First-principles data

SevenNet-0+D3(BJ) (machine-learned potential) gives tungstic oxide in Cmcm, No. 63 a volume of 16 Å³ per atom. Experiment gives WO3 (P21/c) a volume of 13.24 Å³/atom (diffraction).